Formula, Symmetry, Functional, Result, experiment
Ca2CuZn, Pmma, r2SCAN+rVV10, "plasma frequency maximized over polarization directions 5.05 eV; ħω_p,max − ħω_p,min 1.65 eV", -
PtLu₅Te₄, "C2/m, no. 12", r2SCAN+rVV10, formation enthalpy -1.39 eV atom⁻¹, -
La2Zr2O7, Fd-3m, r2SCAN, ε_inf 4.46; minimum optical phonon frequency at q = 0 54 1/cm; maximum zone-center phonon frequency with LO-TO splitting 737 1/cm; average frequency ω_avg of the polar lattice vibrations 171 1/cm, -
TiWTc2, Fm-3m, r2SCAN, mass density 11.91 g/cm³; formation energy ΔEcp relative to the most competing phases -130 meV/atom; cohesion energy 6.75 eV atom⁻¹; density of states at the Fermi energy 0.26 per eV per atom, -
FeCaO₂, "P4̄2₁m, no. 113", "r2SCAN, averaged at 300 K", average hole effective mass 2.89 m0, -
Ca₃SiBr₃, "Pm3̄m, no. 221", PBEsol, magnetization M 0.00 μB/atom, -
K2NaBP2, Immm, r2SCAN+rVV10, volume per atom 27.1 A^3/atom, K2NaBP2 (C2/m): volume 27.16 Å³/atom (diffraction)
PdTh₂, "I4/mcm, no. 140", r2SCAN, theoretical bandgap energy 0.00 eV, "band gap 0 eV (C16, a metal, no gap)"